orthorhombic LuRuGe [Pnma], short axis b, intermediate axis a, long axis c
functional: DFT (r2SCAN)
lattice parameter a: 6.881 angstrom
cell parameter along the b axis: 4.314 angstrom
cell length c: 7.196 angstrom
experiment: a = 6.871, b = 4.259, c = 7.305 Å (diffraction, on the paper's own axes)

wurtzite Al0.83Sc0.17N with La on 4.17% of the cation sites, stress-free, one quasi-random Al38Sc8La2N48 cell
functional: r2SCAN+rVV10
remark: not checked against measurements
lattice parameter a: 3.212 angstrom
cell length c: 5.068 angstrom

wurtzite AlN doped with 8.33% Lu on the cation sites, (0001) epitaxial film, -3% biaxial strain, alloy modeled by one Al₄₄Lu₄N₄₈ SQS
functional: DFT (r2SCAN)
remark: not checked against measurements
lattice parameter a: 3.066 angstrom
cell length c: 5.117 angstrom

layered hexagonal (held flat) Al0.67Sc0.33N with O on 12.5% of the anion sites and compensating vacancies on 4.17% of the cation sites, stress-free, one quasi-random Al30Sc16N42O6 cell
functional: DFT (PBEsol)
remark: not checked against measurements
lattice parameter a: 3.434 angstrom
cell length c: 4.262 angstrom

polar orthorhombic HfO₂ (space group 29) with cation-site Ga at 18.8% and compensating O vacancies on 4.69% of the O sublattice, zero external stress, random alloy modelled by one Hf₂₆Ga₆O₆₁ SQS
functional: hybrid DFT (HSE06)
remark: not checked against measurements
lattice parameter a: 5.229 angstrom
cell parameter b: 5.005 angstrom
cell length c: 5.060 angstrom

rock salt AlN with Mg on 16.7% of the cation sites and Zr on 16.7% of the cation sites, stress-free, one quasi-random Al32Mg8Zr8N48 cell
functional: r2SCAN+rVV10
remark: not checked against measurements
lattice parameter a: 4.208 angstrom

anatase TiO2 with 2 Sc for Ti and 1 O vacancy in 24 formula units, lowest arrangement found, stress-free, space group Pmm2, the ideal anatase cell's axes a ≤ b
functional: DFT (LDA)
remark: not checked against measurements
lattice parameter a: 3.749 angstrom
unit-cell edge length b: 3.753 angstrom
unit-cell dimension c: 9.582 angstrom
formula unit volume V_fu: 33.71 Å³

wurtzite AlN doped with 8.33% In on the cation sites, zero external stress, random alloy modelled by one Al₄₄In₄N₄₈ SQS
functional: hybrid DFT (HSE06)
remark: not checked against measurements
lattice parameter a: 3.139 angstrom
cell length c: 5.032 angstrom

wurtzite Al0.83Sc0.17N with In on 12.5% of the cation sites, stress-free, one quasi-random Al34Sc8In6N48 cell
functional: r2SCAN+rVV10
remark: not checked against measurements
lattice parameter a: 3.229 angstrom
cell length c: 5.104 angstrom

zinc blende GaN doped with 41.7% In on the cation sites, zero external stress, random alloy modelled by one Ga₂₈In₂₀N₄₈ SQS
functional: DFT (LDA)
remark: not checked against measurements
lattice parameter a: 4.655 angstrom

noncentrosymmetric orthorhombic Pca2₁ polymorph of ZrO₂, (001)-oriented film, +3% biaxial strain
functional: r2SCAN+rVV10
remark: not checked against measurements
lattice parameter a: 5.429 angstrom
cell parameter b: 5.213 angstrom
cell length c: 5.002 angstrom

AlN in the NaCl (B1) structure with 6.25% zirconium on the metal sites and compensating metal vacancies on 2.08% of them, zero external stress, random alloy modelled by one Al₄₄Zr₃N₄₈ SQS
functional: DFT (PBEsol)
remark: not checked against measurements
lattice parameter a: 4.095 angstrom

zinc blende GaN doped with 41.7% Sc on the cation sites, zero external stress, random alloy modelled by one Ga₂₈Sc₂₀N₄₈ SQS
functional: DFT (LDA)
lattice parameter a: 4.601 angstrom

wurtzite AlN doped with 50% In on the cation sites, zero external stress, random alloy modelled by one Al₂₄In₂₄N₄₈ SQS
functional: hybrid DFT (HSE06)
remark: not checked against measurements
lattice parameter a: 3.316 angstrom
cell length c: 5.335 angstrom

TiO₂/HfO₂ superlattice (rutile phase, (110) stacking), space group Pm, stress-free 1/3 cation-layer sequence, a ≤ b along the ideal rutile cell axes
functional: r2SCAN+rVV10
remark: not checked against measurements
lattice parameter a: 4.778 angstrom
unit-cell edge length b: 4.778 angstrom
unit-cell dimension c: 3.172 angstrom
formula unit volume V_fu: 36.21 Å³
maximum angular distortion of the unit cell from 90°: 0.7 degrees

wurtzite AlN with Ca on 8.33% of the cation sites and Si on 8.33% of the cation sites, (0001) film at +3% biaxial strain, one quasi-random Al40Ca4Si4N48 cell
functional: DFT (PBEsol)
remark: not checked against measurements
lattice parameter a: 3.243 angstrom
cell length c: 4.924 angstrom